Computed values

crystal  symmetry  system  functional  result  experiment
RbMnPdF5  Imma, #74  -  PBE+U  cell parameter a 6.521 Å; b-axis length 7.710 Å; unit-cell parameter c 10.86 Å  -
WAg  Pm-3m, #221  -  PBE  cell parameter a 3.214 Å; density 14.59 g/cm³; avg. NN distance r_NN 2.783 Å; minimum distance from W to its nearest neighbors 2.783 Å; maximum distance from W to its first-shell neighbors 2.783 Å  -
Ga7P6As  Imm2, #44  -  PBE  cell parameter a 3.918 Å; b-axis length 27.41 Å; unit-cell parameter c 5.534 Å; density 4.184 g/cm³; avg. NN distance r_NN 2.389 Å; minimum distance from Ga to its nearest neighbors 2.379 Å  -
AuO2F6  P-1, #2  -  r2SCAN+D3(BJ)  cell parameter a 4.722 Å; b-axis length 4.962 Å; unit-cell parameter c 5.072 Å; density 5.055 g/cm³; avg. NN distance r_NN 1.751 Å; minimum distance from F to its nearest neighbors 1.917 Å  a = 4.935, b = 4.98, c = 5.013 Å (single crystal, 151 K, single-crystal X-ray diffraction, on the paper's own axes)
ZrSnAs2I2  P2/m, #10  -  PBE+D3(BJ)  cell parameter a 6.600 Å; b-axis length 3.899 Å; unit-cell parameter c 6.893 Å; density 5.744 g/cm³; avg. NN distance r_NN 2.748 Å; angle between the a and c axes of the conventional cell 91.22 deg  -
Hg4SeTe3  I-42m, #121  -  r2SCAN  cell parameter a 6.484 Å; unit-cell parameter c 12.95 Å; density 7.710 g/cm³; avg. NN distance r_NN 2.758 Å  -
CoTa2O6  P42/mnm  no spin  r2SCAN  cell parameter a 4.681 Å; unit-cell parameter c 8.949 Å; density 8.754 g/cm³; avg. NN distance r_NN 1.973 Å  CoTa2O6 (tetragonal, FeTa2O6 type, P42/mnm): a = 4.74, c = 9.18 Å
SnSi2O6  C2  -0.8% biaxial strain in the (001) plane  PBEsol  cell parameter a 9.125 Å; b-axis length 4.831 Å; unit-cell parameter c 5.705 Å; density 3.577 g/cm³; avg. NN distance r_NN 1.662 Å; minimum distance from Si to its nearest neighbors 1.623 Å  -
alpha-cristobalite silica  -  under uniaxial strain of -1% in the [110] direction  PBEsol  cell parameter a 5.021 Å; unit-cell parameter c 7.025 Å; density 2.254 g/cm³; avg. NN distance r_NN 1.620 Å; minimum distance from Si to its nearest neighbors 1.620 Å; maximum distance from Si to its first-shell neighbors 1.620 Å  unstrained SiO2 (cristobalite, P41212): density = 2.3 g/cm³ (listed as specific gravity); unstrained SiO2 (α-cristobalite, P41212): a = 4.972, c = 6.922 Å
Rb3NaCo2F8  P-3m1, #164  -  PBE+U  cell parameter a 6.170 Å; unit-cell parameter c 7.951 Å  -
ZnVF5  C2/c, #15  -  PBE+U  cell parameter a 8.685 Å; b-axis length 6.253 Å; unit-cell parameter c 7.670 Å; angle between the a and c axes of the conventional cell 116.8 deg  -
MoGeSi  I4mm, #107  (001)-plane biaxial strain: +2%  PBE  cell parameter a 3.343 Å; unit-cell parameter c 8.021 Å; density 7.286 g/cm³; avg. NN distance r_NN 2.632 Å; minimum distance from Mo to its nearest neighbors 2.666 Å; maximum distance from Mo to its first-shell neighbors 2.741 Å  -
Cd3PSb  Cmme, #67  -  PBE  cell parameter a 8.225 Å; b-axis length 9.884 Å; unit-cell parameter c 6.786 Å; density 5.900 g/cm³; avg. NN distance r_NN 2.742 Å  -
AlNbAs2Br2  P2/m, #10  -  r2SCAN+D3(BJ)  cell parameter a 6.438 Å; b-axis length 3.170 Å; unit-cell parameter c 6.792 Å; density 5.156 g/cm³; avg. NN distance r_NN 2.593 Å; angle between the a and c axes of the conventional cell 93.71 deg  -
Sc2InAlN4  Cm, #8  at 2.5 GPa  PBE  cell parameter a 10.45 Å; b-axis length 3.148 Å; unit-cell parameter c 5.429 Å; density 5.425 g/cm³; avg. NN distance r_NN 2.163 Å; minimum distance from N to its nearest neighbors 2.104 Å  -
Sc5In2N7  R-3m  -  PBE  cell parameter a 3.238 Å; unit-cell parameter c 55.30 Å; density 5.481 g/cm³; avg. NN distance r_NN 2.279 Å  -
Sn2Si4C3Ge3  P3m1, #156  under uniaxial strain of +0.8% in the [1-100] direction  rev-vdW-DF2  cell parameter a 3.403 Å; unit-cell parameter c 21.17 Å; density 4.746 g/cm³; avg. NN distance r_NN 2.133 Å; minimum distance from Sn to its nearest neighbors 2.100 Å; maximum distance from Sn to its first-shell neighbors 2.280 Å  -
hexagonal-diamond Ge  P63/mmc  +0.5% uniaxial strain along [11-20]  PBEsol  cell parameter a 4.007 Å; unit-cell parameter c 6.601 Å; density 5.238 g/cm³; avg. NN distance r_NN 2.458 Å; minimum distance from Ge to its nearest neighbors 2.458 Å; maximum distance from Ge to its first-shell neighbors 2.473 Å  Ge (P63/mmc): a = 3.986, c = 6.577 Å (nanostructure, synchrotron X-ray diffraction); unstrained Ge (diamond cubic, Fd-3m): density = 5.323 g/cm³ (293 K)
Pt6GeSi2  P-62m, #189  under uniaxial strain of -3% in the [11-20] direction  PBEsol  cell parameter a 6.619 Å; unit-cell parameter c 3.561 Å; density 16.30 g/cm³; avg. NN distance r_NN 2.425 Å; minimum distance from Pt to its nearest neighbors 2.345 Å; maximum distance from Pt to its first-shell neighbors 2.895 Å  -
WTiO4  Cmmm, #65  -  PBE  cell parameter a 6.685 Å; b-axis length 6.925 Å; unit-cell parameter c 2.875 Å; density 7.378 g/cm³; avg. NN distance r_NN 1.991 Å  -
CsCl-type VRu  -  -  PBEsol  cell parameter a 2.969 Å; density 9.642 g/cm³; avg. NN distance r_NN 2.571 Å  a = 3 Å (diffraction)
Li3Al2  R-3m, #166  -  r2SCAN  cell parameter a 4.438 Å; density 1.546 g/cm³; avg. NN distance r_NN 2.720 Å  a = 4.508, c = 14.259 Å
CdSnZn2O4  Imm2, #44  at 7.5 GPa  PBE+D3(BJ)  cell parameter a 5.575 Å; b-axis length 5.589 Å; unit-cell parameter c 6.801 Å; density 6.675 g/cm³; avg. NN distance r_NN 2.067 Å; minimum distance from O to its nearest neighbors 2.017 Å  -
CrMn4GeC  Cmc21, #36  -  PBE  cell parameter a 10.26 Å; b-axis length 7.995 Å; unit-cell parameter c 7.638 Å  -